{"formula": "FeLiO2", "sg": "P6_3mc, no. 186", "case": "biaxial ε∥ = +1.5%, (0001) plane", "xc": "PBE", "remark": "not the ground state", "a-axis length [Å]": 2.984, "unit-cell edge length c [Å]": 9.993, "theoretical density [g cm⁻³]": 4.085, "mean nearest-neighbour distance [Å]": 2.078, "minimum distance from Fe to its nearest neighbors [Å]": 2.061, "maximum first-shell bond length around iron [Å]": 2.075, "measured": "unstrained FeLiO2 (cubic, Fm-3m): density = 4.368 g/cm³ (single crystal)"}
{"formula": "ZnGeN2", "sg": "R-3m, no. 166", "case": "biaxial ε∥ = +1%, (10-10) plane", "xc": "PBEsol", "a-axis length [Å]": 2.952, "unit-cell edge length c [Å]": 15.22, "theoretical density [g cm⁻³]": 7.145, "mean nearest-neighbour distance [Å]": 2.069, "minimum distance from N to its nearest neighbors [Å]": 2.026, "maximum first-shell bond length around nitrogen [Å]": 2.244}
{"formula": "SnAlAsSe", "sg": "P4/mmm", "xc": "PBE", "a-axis length [Å]": 4.034, "unit-cell edge length c [Å]": 5.662, "theoretical density [g cm⁻³]": 5.401, "mean nearest-neighbour distance [Å]": 2.831}
{"formula": "TiO2", "sg": "Pnma, no. 62", "case": "biaxial ε∥ = +1%, (010) plane", "xc": "PBE", "a-axis length [Å]": 6.040, "unit-cell edge length b [Å]": 3.743, "unit-cell edge length c [Å]": 9.156, "theoretical density [g cm⁻³]": 2.563, "mean nearest-neighbour distance [Å]": 1.847, "minimum distance from Ti to its nearest neighbors [Å]": 1.796, "measured": "unstrained TiO2 (rutile, P42/mnm): density = 4.17 g/cm³"}
{"formula": "Cd2AsCl", "sg": "R3m, no. 160", "case": "biaxial ε∥ = +1.6%, (0001) plane", "xc": "PBEsol", "a-axis length [Å]": 4.473, "unit-cell edge length c [Å]": 20.12, "theoretical density [g cm⁻³]": 4.790, "mean nearest-neighbour distance [Å]": 2.608, "minimum distance from As to its nearest neighbors [Å]": 2.529, "maximum first-shell bond length around arsenic [Å]": 2.589}
{"formula": "La8N4S3Se3", "sg": "Pm", "case": "-1.5% biaxial strain in the (001) plane", "xc": "PBEsol", "a-axis length [Å]": 6.946, "unit-cell edge length b [Å]": 3.984, "unit-cell edge length c [Å]": 15.58, "theoretical density [g cm⁻³]": 5.780, "mean nearest-neighbour distance [Å]": 2.553, "minimum distance from N to its nearest neighbors [Å]": 2.321}
{"formula": "Ni2Pt", "sg": "P2/m, no. 10", "case": "biaxial ε∥ = +0.5%, (001) plane", "xc": "PBEsol", "a-axis length [Å]": 4.420, "unit-cell edge length b [Å]": 2.648, "unit-cell edge length c [Å]": 6.252, "theoretical density [g cm⁻³]": 14.19, "mean nearest-neighbour distance [Å]": 2.517, "minimum distance from Ni to its nearest neighbors [Å]": 2.505}
{"formula": "Mn5NaO8", "sg": "Pmna, no. 53", "xc": "PBE+U", "a-axis length [Å]": 6.152, "unit-cell edge length b [Å]": 6.239, "unit-cell edge length c [Å]": 8.408}
{"formula": "Cr5B4C2", "sg": "Cmmm, no. 65", "xc": "PBE", "a-axis length [Å]": 2.860, "unit-cell edge length b [Å]": 19.97, "unit-cell edge length c [Å]": 3.102}
{"formula": "SnCuAg2", "sg": "P2_1/m, no. 11", "xc": "PBEsol", "a-axis length [Å]": 4.892, "unit-cell edge length b [Å]": 4.548, "unit-cell edge length c [Å]": 6.036, "theoretical density [g cm⁻³]": 9.843, "mean nearest-neighbour distance [Å]": 2.743, "lattice parameter β (conventional cell) [degrees]": 90.31}
{"formula": "SnRuSr2O6", "sg": "I4/m, no. 87", "case": "+0.8% uniaxial strain parallel to [001]", "xc": "PBE", "a-axis length [Å]": 5.660, "unit-cell edge length c [Å]": 8.261, "theoretical density [g cm⁻³]": 6.161, "mean nearest-neighbour distance [Å]": 2.136, "minimum distance from Ru to its nearest neighbors [Å]": 2.001, "maximum first-shell bond length around ruthenium [Å]": 2.033}
{"formula": "Ge2SSe", "sg": "R-3m", "case": "at 2 GPa", "xc": "PBE", "a-axis length [Å]": 3.878, "unit-cell edge length c [Å]": 18.97, "theoretical density [g cm⁻³]": 5.167, "mean nearest-neighbour distance [Å]": 2.722, "minimum distance from Se to its nearest neighbors [Å]": 2.781, "maximum first-shell bond length around selenium [Å]": 2.781}
{"formula": "double perovskite IrCaBa2O6", "xc": "PBE", "remark": "not the ground state", "a-axis length [Å]": 8.449, "theoretical density [g cm⁻³]": 6.640, "mean nearest-neighbour distance [Å]": 2.190, "minimum distance from Ca to its nearest neighbors [Å]": 2.276, "maximum first-shell bond length around calcium [Å]": 2.276, "measured": "a = 8.364 Å (298 K, diffraction)"}
{"formula": "NaCoGe3O8", "sg": "Pc", "xc": "PBE+U", "a-axis length [Å]": 8.582, "unit-cell edge length b [Å]": 5.038, "unit-cell edge length c [Å]": 12.30, "lattice parameter β (conventional cell) [degrees]": 131.5}
{"formula": "MoReS4", "sg": "Cm", "xc": "rev-vdW-DF2", "a-axis length [Å]": 12.42, "unit-cell edge length b [Å]": 3.137, "unit-cell edge length c [Å]": 5.498, "theoretical density [g cm⁻³]": 6.437, "mean nearest-neighbour distance [Å]": 2.395, "lattice parameter β (conventional cell) [degrees]": 98.62}
{"formula": "SnCu4FeTb", "sg": "Pnma, no. 62", "xc": "PBE", "a-axis length [Å]": 8.202, "unit-cell edge length b [Å]": 5.151, "unit-cell edge length c [Å]": 10.50}
{"formula": "Ti6HfC7", "sg": "R-3m, no. 166", "case": "P = 8 GPa", "xc": "PBE", "a-axis length [Å]": 3.072, "unit-cell edge length c [Å]": 52.50, "theoretical density [g cm⁻³]": 6.384, "mean nearest-neighbour distance [Å]": 2.164, "minimum distance from Ti to its nearest neighbors [Å]": 2.157, "maximum first-shell bond length around titanium [Å]": 2.158}
{"formula": "WMo2TiTe8", "sg": "Pmm2, no. 25", "case": "biaxial ε∥ = +1.5%, (010) plane", "xc": "rev-vdW-DF2", "a-axis length [Å]": 3.621, "unit-cell edge length b [Å]": 13.66, "unit-cell edge length c [Å]": 6.314, "theoretical density [g cm⁻³]": 7.677, "mean nearest-neighbour distance [Å]": 2.748, "minimum distance from W to its nearest neighbors [Å]": 2.747}
{"formula": "beta-NaS", "sg": "P63/mmc", "case": "+0.5% biaxial strain in the (0001) plane", "xc": "PBEsol", "a-axis length [Å]": 4.478, "unit-cell edge length c [Å]": 10.02, "theoretical density [g cm⁻³]": 2.102, "mean nearest-neighbour distance [Å]": 2.517, "minimum distance from Na to its nearest neighbors [Å]": 2.801, "maximum first-shell bond length around sodium [Å]": 2.952, "measured": "unstrained NaS (β, Li2O2 type, P63/mmc): a = 4.494, c = 10.228 Å (X-ray diffraction), density = 2.05 g/cm³"}
{"formula": "CoFeB2", "sg": "Pmc2_1, no. 26", "case": "+0.8% uniaxial strain parallel to [001]", "xc": "PBE", "a-axis length [Å]": 2.997, "unit-cell edge length b [Å]": 3.941, "unit-cell edge length c [Å]": 5.333, "theoretical density [g cm⁻³]": 7.192, "mean nearest-neighbour distance [Å]": 1.957, "minimum distance from Co to its nearest neighbors [Å]": 2.093}
{"formula": "laffittite (HgAgAsS3)", "xc": "r2SCAN", "a-axis length [Å]": 6.698, "unit-cell edge length b [Å]": 11.35, "unit-cell edge length c [Å]": 7.845, "theoretical density [g cm⁻³]": 5.848, "mean nearest-neighbour distance [Å]": 2.344, "lattice parameter β (conventional cell) [degrees]": 114.0, "measured": "a = 6.643, c = 7.732 Å (X-ray diffraction, on the paper's own axes), density = 6.11 g/cm³ (laffittite)"}
{"formula": "Ni3CoGeSi3", "sg": "Pm, no. 6", "case": "P = 1.5 GPa", "xc": "PBEsol", "a-axis length [Å]": 5.185, "unit-cell edge length b [Å]": 3.248, "unit-cell edge length c [Å]": 5.669, "theoretical density [g cm⁻³]": 6.817, "mean nearest-neighbour distance [Å]": 2.268, "minimum distance from Ge to its nearest neighbors [Å]": 2.306}
{"formula": "Sn6Cu2Ag3Co", "sg": "P-3m1, no. 164", "xc": "PBEsol", "a-axis length [Å]": 4.150, "unit-cell edge length c [Å]": 16.02, "theoretical density [g cm⁻³]": 8.492, "mean nearest-neighbour distance [Å]": 2.639}
{"formula": "CuGaO2", "sg": "R3m", "case": "at 6 GPa", "xc": "PBE", "a-axis length [Å]": 3.254, "unit-cell edge length c [Å]": 15.55, "theoretical density [g cm⁻³]": 5.773, "mean nearest-neighbour distance [Å]": 1.904, "minimum distance from Ga to its nearest neighbors [Å]": 1.847, "maximum first-shell bond length around gallium [Å]": 1.962, "measured": "CuGaO2 (R-3m) at ambient pressure: density = 6.034 g/cm³ (X-ray)"}